GW (G0W0 from PBE) predicts that Ge2Sc2Te5 in P-3m1 has a calculated minimum direct band gap of 0.998 eV.
PBE+D3 predicts that SrPbAsBr in Pmm2 (at 1.5 GPa) (remark: doubtful: it relaxed to a cell whose proportions differ from the given one's by over 8%) has a conduction-band effective mass of 0.83 m0.
Experimentally, CaMnBi2 (P4/nmm) has an ordered moment of 3.73 μB (for Mn, 10 K, neutron powder diffraction). HSE03 predicts that CaMnBi<sub>2</sub> in P4/nmm has a largest atomic spin magnetic moment of 4.251 Bohr magnetons.
PBEsol+D3 predicts that Al3PAs2 in Cmc21 (+3% uniaxial strain along [010], other dimensions held) has a calculated minimum direct band gap of 1.603 eV.
SevenNet-0 (machine-learned potential) predicts that ScInSi2O7 in C2/m has a K<sub>0</sub> of 150 GPa.
In experiments on unstrained CsCdCl3 (Pm-3m), the volume is 28.12 Å³/atom (diffraction). GGA-PBEsol predicts that cubic CsCdCl<sub>3</sub> in Pm-3m (+3% biaxial strain parallel to (001)) has an atomic volume of 29.4 Å3/atom.
Experimentally, Y2O3 (Ia-3) has a volume of 14.89 Å³/atom (diffraction). GGA-PBE gives Y<sub>2</sub>O<sub>3</sub> in P6/mmm an atomic volume of 18.7 Å3/atom.
PBE+D3(BJ) gives NbMo<sub>3</sub>S<sub>4</sub>Se<sub>4</sub> in Pm an average of the 6 shortest interatomic distances from the Nb site of 2.485 Å.
GGA-PBE predicts that cubic Rb<sub>2</sub>SiF<sub>6</sub> (+1% strain applied along the [001] axis) has a conduction-band effective mass of 0.55 m0.
GGA-PBEsol predicts that Pb2SSe in P2/m (+1% biaxial strain in the (010) plane) has a longest Se bond length in the first coordination shell of 3.070 Å and a relative change in the (010) interplanar spacing of -0.741 %.
GGA-PBE predicts that InAl<sub>2</sub>AsBi<sub>2</sub> in Cm (remark: without LO-TO splitting) has a top zone-centre optical mode of 317 cm-1.
BLYP predicts that PbSiC<sub>2</sub> in R3m has a calculated minimum direct band gap of 0.313 eV.
LAK predicts that BaGaBO<sub>3</sub>Cl<sub>2</sub> in P6<sub>3</sub>/m has a calculated VBM–CBM gap of 5.11 eV.
Experimentally, Pt (Fm-3m) has a C44 of 76.5 GPa (single crystal, 300 K). SCAN gives Pt a C44 of 29.74 GPa.
Experimentally, In0.5Ga0.5N (alloy, wurtzite, P63mc) has a band gap of 1.75 eV (film, 295 K, optical absorption). HSE06@PBE predicts that InGaN2 in R3m (+1% uniaxial strain along [0001], other dimensions held) has a calculated VBM–CBM gap of 1.11 eV.
PBE+D3(BJ) predicts that Be<sub>2</sub>BiBr in P3m1 has an electronic density of states near the Fermi level (within about 0.2 eV) of 0.172 states/eV per atom.
Experimentally, TaC (Fm-3m) has a formation enthalpy of -35 kcal/mol (298 K). r²SCAN gives TaC in P6<sub>3</sub>/mmc (NiAs-type input structure) a formation energy per atom of -0.39 eV atom⁻¹.
Experiment gives AlAs (F-43m) a smallest direct gap of 3.13 eV. HSE06+D3(BJ) gives wurtzite AlAs a calculated minimum direct band gap of 2.528 eV.
MACE-MPA-0 (machine-learned potential) gives CsSr2AsCl2 in P-6m2 (+0.75% shear strain between [0001] and [1-100]) a lowest zone-center optical phonon frequency (negative if imaginary) of 24.40 cm-1.
vdW-DF2 gives ZnSnO<sub>3</sub> in Pca2<sub>1</sub> a conduction-band effective mass of 0.15 m0.
r²SCAN+rVV10 predicts that TaNb<sub>3</sub>O<sub>8</sub> in Pmmm (remark: doubtful: it includes the strain energy of another functional's geometry) has a formation energy per atom of -2.86 eV atom⁻¹.
MACE-MPA-0 (machine-learned potential) predicts that Cs2Pb2Cl3Br3 in P-4m2 (remark: without LO-TO splitting) has a top zone-centre optical mode of 227 cm-1.
GGA-PBE predicts that a freestanding sheet of Si<sub>2</sub>AsP (+2% in-plane biaxial strain) has an energy difference ΔE with respect to the unstrained lattice of 7.311 meV atom⁻¹ and a mean in-plane 2D stress (positive = tensile) of 1.841 N/m.
GGA-PBEsol gives MgHgS<sub>2</sub> in R3m (+3% biaxial strain parallel to (0001)) a calculated VBM–CBM gap of 0.56 eV.